Si5Sn (space group No. 156), (11-20) surface plane, d_slab = 8.0 Å, hydrogen termination / HSE06@PBE / E_vac − E_CBM 3.27 eV
CZr3 (space group No. 182) / DFT-PBE / density of states within about 0.4 eV of the Fermi energy 0.994 states/eV per atom
C3NbTa2 (space group No. 71) / RPBE / density of states within about 0.2 eV of the Fermi energy 0.317 states/eV per atom
NbW2 (space group I4/mmm) / PET-MAD-S 1.6 (machine-learned potential) / enthalpy of formation -0.03 eV atom⁻¹
Ba3P2SZn (space group No. 123), (110) surface plane, film 9.9 angstroms in thickness / HSE06@PBE / calculated minimum direct band gap 1.157 eV
ordered In0.5Al0.5N (space group No. 122), (110) surface plane, film 10.1 angstroms in thickness / DFT-PBE / calculated minimum direct band gap 1.125 eV [measured: In0.5Al0.5N (alloy, wurtzite, P63mc): optical gap = 2.56 eV (film, sputtered on sapphire, degenerate n-type 10^20-10^21 cm-3, Burstein-Moss shifted)]
Al2As3Ga2InSb2 (space group No. 8) / DFT-PBE / density ρ 4.745 g/cc / mean nearest-neighbor separation 2.545 angstrom / lattice parameter along the a axis 14.11 angstrom / lattice parameter b 4.260 angstrom / lattice parameter c 10.38 angstrom / β angle of the conventional unit cell 119.4 °
NbS4W (space group No. 160) / PBE+D3(BJ) / density of states within about 0.4 eV of the Fermi energy 0.358 states/eV per atom
STeW (space group No. 8), 2D form, 1-layer-thick film / PBE+D3(BJ) / mean nearest-neighbor separation 2.507 angstrom / geometric thickness (center to center of the outermost atoms) 3.868 angstrom / lattice parameter along the a axis 3.336 angstrom / lattice parameter b 17.16 angstrom
HfZrSn4S8Se4 (space group Cm) / PBE+D3(BJ) / calculated E_gap 0.53 eV
SnPt2Se6 (space group R-3) / DFT-PBE (remark: doubtful: it includes the strain energy of another functional's geometry) / enthalpy of formation -0.36 eV atom⁻¹
BaSrHf2O6 (space group Imm2) / MACE-MPA-0 (machine-learned potential) / enthalpy of formation -3.53 eV atom⁻¹
CeLaTe6 (space group No. 38), 2D form, 1-layer-thick film / DFT-r2SCAN (remark: doubtful: it includes the strain energy of another functional's geometry) / enthalpy of formation -1.18 eV atom⁻¹
α-lithium metaaluminate / DFT-PBEsol / lattice parameter along the a axis 2.802 angstrom / lattice parameter c 14.19 angstrom / density ρ 3.403 g/cc / mean nearest-neighbor separation 1.961 angstrom / shortest nearest-neighbor distance 1.915 angstrom [measured: a = 2.8, c = 14.216 Å (powder, X-ray diffraction), density = 3.41 g/cm³ (α)]
ordered Sn0.5Ge0.5O2 (space group No. 65), neutral Sn-site vacancy (VSn), 24-atom supercell / AM05 / total magnetic moment per cell 3.926 Bohr magnetons / highest spin moment of any atom 0.769 Bohr magnetons
wurtzite magnesium telluride (space group No. 186), neutral Li interstitial defect (Li_{i}), Te-rich case, periodic cell with 36 atoms / AM05 (remark: doubtful: it includes the strain energy of another functional's geometry) / energy of formation 1.03 eV